Calculated properties

[LDA] TlInClBr (P4mm), +1% uniaxial strain along [001]: calculated E_gap = 0.99 eV
[LDA+SOC] TaZrCN (P3m1), +2.4% uniaxial strain along [1-100]: DOS near EF (about ±0.2 eV) = 0.699 states/eV per atom, mean Fermi velocity ⟨vF⟩ = 2.981 10⁵ m/s
[PBEsol] PtNiSi (P63/mmc), at 7.5 GPa: atomic volume = 12.0 Å³ per atom
[PBEsol] Sn3GeO4 (Cm), at 6 GPa: calculated Eg (direct) = 1.390 eV
[PBE] SnCSi6 (R3m): atomic volume = 19.1 Å³ per atom
[r2SCAN] BaLaNi2S6 (Fm-3m): DOS near EF (about ±0.2 eV) = 0.621 states/eV per atom
[LAK] TaNbN2 (P2/m), at 12 GPa: atomic volume = 10.9 Å³ per atom
[PBEsol] BaSrHf2O6 (Fm-3m): effective mass of electrons = 0.46 m₀
[HSE06] cubic perovskite ScLaO3 (Pm-3m): calculated E_gap = 4.20 eV; vs experiment: ScLaO3 (Pnma): band gap 6.0 eV (onset of optical conductivity)
[PBE] YCo3B2 (P6/mmm), +3% biaxial strain in the (0001) plane: DOS near EF (about ±0.2 eV) = 0.575 states/eV per atom, strain energy per atom = 18.04 meV/atom, mean in-plane stress σ∥ (positive = tensile) = 8.454 GPa
[LDA] SnSi3 (Fmm2), +3.6% shear strain between [100] and [001] (remark: doubtful: the gap is so narrow that the bands may be crossed or inverted): calculated Eg (direct) = 0.276 eV
[PBE] MoRh3 (P63/mmc), on the lattice of MoCo3: calculated E_gap = 0.00 eV